First-principles data

- LiTlCdO$_{3}$ [Pmn2$_{1}$]: r2SCAN density ρ 8.30 g/cm3, cohesive energy per atom 3.45 eV/atom
- Sr$_{4}$As$_{2}$O [I4/mmm]: DD-r2SCANH with spin-orbit coupling bandgap difference (lowest direct − fundamental, DD-r2SCANH) 0.06 eV
- Y$_{2}$(CN$_{2}$)$_{3}$ [C2/m]: r2SCAN, of the electrons alone index of refraction 1.862, linear birefringence 0.606
- Pd$_{2}$SBr$_{2}$ [I4$_{1}$/amd]: rev-vdW-DF2 density ρ 4.62 g/cm3
- Sr$_{4}$MgRe$_{2}$O$_{12}$ [R-3m]: HSE06 calculated min. direct gap 3.26 eV
- Li2MoO4 [P-42m]: r2SCAN volume 13.0 Å³/atom; vs experimental value: Li2MoO4 (R-3): volume 13.49 Å³/atom (150 K, diffraction)
- defect chalcopyrite CdAl$_{2}$Se$_{4}$ [I-4]: an optimally tuned hybrid (PBE-based, with a spin-orbit correction) calculated difference between the minimum direct gap and the fundamental gap with the optimally tuned hybrid functional 0.00 eV
- BaIrN [P4/mmm]: PBE+D3 net magnetic moment μ 0.00 μB per atom